Simulation summary

HSE03 run on LaSiGeNbO8 in I-4m2 finished: calculated band gap = 3.51 eV
PBE+D3(BJ) run on bismuthinite (Bi2S3) in Pnma, sheet, 2 layers finished: calculated band gap = 1.37 eV [measured: bulk Bi2S3 (orthorhombic, Pnma): band gap = 1.25 eV]
HSE06@PBE run on Ge2Sb2S5 in P-3m1 finished: calculated band gap = 0.70 eV
rev-vdW-DF2 run on MoReS3Se in Pm, sheet, 3 layers finished: calculated band gap = 0.00 eV
HSE06@PBE run on Li4H3O3Br in P21/m finished: calculated band gap = 6.14 eV
LDA run on (100) SnGeO4 surface in P-421m, 7.0 Å thin film finished: calculated band gap = 1.42 eV
PBE0@PBE run on Ba3GaN3 in P63/m, (0001) surface, 5.7 Å film finished: calculated band gap = 2.35 eV
PW91 run on dititanium monoxide, (10-10) film, approximately 10 Å thick finished: calculated band gap = 0.00 eV
PBEsol run on (110) MgZnHF3 surface in Cmcm, 13.5 Å thin film finished: calculated band gap = 5.09 eV
PBE run on Mo3WS4Se4, sheet finished: calculated band gap = 1.65 eV
HSE06@PBE run on (010) hafnium(IV) silicate surface in Cmmm, 13.0 Å thin film finished: calculated band gap = 3.49 eV [measured: bulk HfSiO4 (amorphous): band gap = 6.0 eV]
LDA run on Ge2Sb2Se5 in P-3m1, sheet, 2L finished: calculated band gap = 0.20 eV
HSE06@PBE run on Al2Ga6PAs7 in Cm finished: calculated band gap = 1.33 eV
LAK run on monoclinic AlGaO3 in C2/m finished: calculated band gap = 4.46 eV [measured: AlGaO3 (alloy, R-3c): band gap = 6.45 eV (film, XPS energy-loss onset)]
PBEsol run on wurtzite CdSe in P63mc finished: calculated band gap = 0.50 eV [measured: band gap = 1.8 eV (0 K)]
r²SCAN run on MoNiSi (molybdenum nickel silicide), (110) film, film thickness ~10 Å, plane indexed on the ordered lattice, Cr replacing the outermost Mo atoms finished: calculated band gap = 0.00 eV
r2SCANh run on InAlN2 (indium aluminum nitride) in P3m1 finished: calculated band gap = 2.18 eV [measured: Al0.5In0.5N (alloy, wurtzite, P63mc): optical gap = 2.56 eV (film, sputtered on sapphire, degenerate n-type 10^20-10^21 cm-3, Burstein-Moss shifted)]
LDA run on α-tellurium(I) iodide finished: calculated band gap = 0.31 eV [measured: band gap = 1.1 eV (300 K, thermal activation)]
PBEsol+D3(BJ) run on (100) Ga3As2Bi surface in I-4m2, 8.5 Å thin film finished: calculated band gap = 0.28 eV
rev-vdW-DF2 run on Sn8Se7S in Cm finished: calculated band gap = 0.57 eV
PW91 run on CaCd2As2 (calcium cadmium arsenide) in P-3m1 finished: calculated band gap = 0.20 eV
PBE+rVV10L run on Ta in Pm-3n, (001) surface, 8.5 Å film finished: calculated band gap = 0.00 eV [measured: bulk Ta (phase not stated): band gap = 0 eV (a metal, no gap)]
PBE run on Ru2Al3 in I4/mmm, (001) surface, 21.4 Å film finished: calculated band gap = 0.00 eV
revPBE run on TaNbMo3 intermetallic in R3m finished: calculated band gap = 0.00 eV